Compound & Space group & Case & measured & Method & Remark & Result \\
\hline
Cu$_2$CdSiS$_2$Se$_2$ & No. 42 & under 2 GPa & - & GW (G₀W₀@r2SCAN) & - & computed band gap 1.55 eV \\
2H delafossite AgAlO$_2$ & - & - & - & GGA-PBEsol & - & lowest optical phonon at the zone centre (negative if imaginary) 48.65 cm⁻¹; mean lattice thermal conductivity at 300 K 41.58 W/(m K); lattice thermal conductivity across the c axis at 300 K 45.35 W/(m K); lattice thermal conductivity along the c axis at 300 K 34.03 W/(m K); mean lattice thermal conductivity at 300 K with a single isotope of each element 42.12 W/(m K) \\
NiSe2 & P-3m1 & - & - & LDA & without LO-TO splitting & highest zone-center phonon frequency 275 cm⁻¹ \\
RhIn$_2$ & No. 123 & - & - & GGA-PBEsol & - & bulk modulus 111 GPa \\
RuWO5 & I4mm & - & - & GGA-PBEsol & - & density of states within about 0.2 eV of the Fermi level 0.591 states/eV per atom; spin polarisation near the Fermi level -7.34 %; largest spin moment on one atom 0.457 μB \\
YNiBi & No. 194 & - & - & r²SCAN & - & volume 22.2 Å³ per atom \\
Au$_2$MnGeS$_4$ & No. 82 & - & - & LDA & doubtful: it includes the strain energy of another functional's geometry & formation energy -0.17 eV per atom \\
double perovskite Sr$_2$AlTaO$_6$ & No. 225 & - & - & vdW-DF-C09 & - & computed band gap 3.59 eV \\
InAl$_3$Ga$_3$P$_4$Sb$_3$ & No. 8 & - & - & GGA-PBEsol & - & computed smallest direct gap 0.305 eV \\
YRh$_2$B$_2$ & No. 70 & - & - & GGA-PBEsol & - & elastic Debye temperature 329.2 K \\
ordered In$_{0.75}$Ga$_{0.25}$P$_{0.5}$Sb$_{0.5}$ & No. 160 & - & - & HSE & without LO-TO splitting & highest zone-center phonon frequency 346 cm⁻¹ \\
Ba$_2$Sr$_3$Pd & No. 71 & (001) in-plane biaxial strain of -0.8% & - & r²SCAN & - & longest distance from Ba to its first shell of neighbours 4.834 Å; strain normal to the (001) plane 0.550 % \\
Sc$_2$Co$_3$Ga & No. 166 & - & - & GGA-PBEsol & - & elastic constant C33 254.9 GPa; elastic constant C44 51.17 GPa; Poisson's ratio (Hill average) 0.319; longitudinal speed of sound in a polycrystal 5.962 km/s; transverse speed of sound in a polycrystal 3.074 km/s; elastic Debye temperature 429.1 K \\
wurtzite CdS & No. 186 & -1% strain applied along the [11$\bar{2}$0] axis & CdS (F-43m): highest zone-centre phonon = 246 cm⁻¹ (film, 4.1 nm, 100 K, in situ resonant Raman) & GGA-PBEsol & without LO-TO splitting & highest zone-center phonon frequency 297 cm⁻¹ \\
K$_2$TlAsCl$_6$ & No. 146 & (11$\bar{2}$0) in-plane biaxial strain of +1.6% & - & MACE-MPA-0 (machine-learned potential) & - & lowest optical phonon at the zone centre (negative if imaginary) 30.99 cm⁻¹ \\
MnCo$_2$Al$_4$ & No. 166 & - & - & r2SCAN+rVV10 & not the ground state & net magnetic moment 0.49 μB per atom \\
CoCu2In & P4/mmm & - & - & r²SCAN & doubtful: the run may have ended in a false, metastable or unconverged electronic or spin state & resistivity from phonons at 300 K (in the basal plane) 9.871 μΩ cm; resistivity from phonons at 300 K (along c) 20.14 μΩ cm; electron-phonon coupling constant λ 0.158; electrons' mean free path at 300 K 14.58 nm \\
ordered Na$_{0.5}$Rb$_{0.5}$LaTe$_2$ & No. 10 & - & - & MACE-MPA-0 (machine-learned potential) & - & shear modulus (Hill average) 13.70 GPa; Young's modulus (Hill average) 34.65 GPa; Poisson's ratio (Hill average) 0.265; longitudinal speed of sound in a polycrystal 3.013 km/s; transverse speed of sound in a polycrystal 1.704 km/s; elastic Debye temperature 165.7 K \\
Au2Cu2Sn & I4mm & - & - & vdW-DF-cx & doubtful: it relaxed to a cell whose proportions differ from the given one's by over 8% & density of states within about 0.2 eV of the Fermi level 0.284 states/eV per atom \\
beta-HgS & F-43m & -0.5% uniaxial strain along [001] & - & PBEsol+D3 & doubtful: the differences between the cells may be largely numerical noise or rounding & lowest optical phonon at the zone centre (negative if imaginary) 215.0 cm⁻¹ \\
Ge$_2$Sn & No. 129 & - & - & LDA & - & volume 21.1 Å³ per atom \\
LaZn$_3$Ga & No. 107 & - & - & PBEsol+D3(BJ)+SOC & - & density of states within about 0.2 eV of the Fermi level 0.416 states/eV per atom \\
ordered Cd$_{0.2}$Zn$_{0.8}$Se$_{0.8}$Te$_{0.2}$ & No. 44 & - & - & r2SCAN+rVV10 & - & formation energy -0.73 eV per atom \\
ordered Cd$_{0.75}$Zn$_{0.25}$S$_{0.5}$Te$_{0.5}$ & No. 25 & - & - & SOGGA11-X & - & computed band gap 3.13 eV \\